CdHgS₂ (P3m1) (under biaxial strain of -3.6% in the (101̄0) plane, other dimensions fixed) was studied in PET-OMAD-S (machine-learned potential), where its strain-induced change in total energy equals 28.06 meV/atom and its average in-plane stress (σ_xx + σ_yy)/2 (tensile > 0) equals -5.365 GPa.
Within DFT-r2SCAN, HfNb₅C₃N₃ (Cm) is found to have a ΔE_f of -1.07 eV atom⁻¹.
Experiment gives KYF4 (P32) a volume of 16.39 Å³/atom (293 K, diffraction). KYF₄ (R3̄m) was studied in DFT-PBEsol, where its atomic volume equals 15.7 Å3/atom.
TiCo₂Be (Fm3̄m) was studied in DFT-PBE, where its ΔE_f equals -0.44 eV atom⁻¹.
Cr₃NiSb₄ (P3̄m1) was studied in DFT-PBEsol, where its computed band gap E_g equals 0.00 eV.
ZrTaC₂ (P4/mmm) was studied in DFT-PBEsol, where its ΔE_f equals -0.82 eV atom⁻¹.
Sn₇C (Cm) was studied in LAK, where its N(E) within ~0.2 eV of E_F equals 0.237 states/eV per atom.
Within DFT-PBE, ScGaO3 (C2/m) is found to have an effective mass of electrons of 1.15 m₀.
Ti₅SiC₆ (P31m) was studied in MACE-MPA-0 (machine-learned potential), where its softest optical mode frequency at q = 0 (negative if unstable) equals 174.5 1/cm.
Within PBE+D3(BJ), Ag3AsSe3 (R3c) (-3% biaxial strain in the (0001) plane, other dimensions held) is found to have a computed band gap E_g of 0.47 eV.
LaCN2Cl (P21/m) (+4.5% biaxial strain in the (001) plane) was studied in DFT-PBEsol, where its effective mass of electrons equals 2.25 m₀.
LiNi (Pm-3m) was studied in DFT-PBEsol, where its crystal density equals 5.019 g/cc and its unit-cell parameter a equals 2.790 Å.
SnGeSi3 (R3m) was studied in DFT-PBEsol, where its ΔE_f equals 0.11 eV atom⁻¹.
NaLaSn2O6 (P4/mmm) was studied in DFT-PBE, where its unit-cell parameter a equals 4.064 Å, its c equals 8.255 Å, its crystal density equals 6.032 g/cc and its ⟨d_NN⟩ equals 2.198 Å.
Sc₂InAlN₄ (C2/m) (sheared by +6.75% between the [010] and [100] axes) was studied in DFT-PBE, where its ⟨d_NN⟩ equals 2.119 Å, its minimum first-shell coordination distance d_min of N equals 2.060 Å and its first-shell N bond distance (max.) equals 2.380 Å.
LiGaC (F4̄3m) was studied in DFT-PBEsol, where its computed band gap E_g equals 0.91 eV.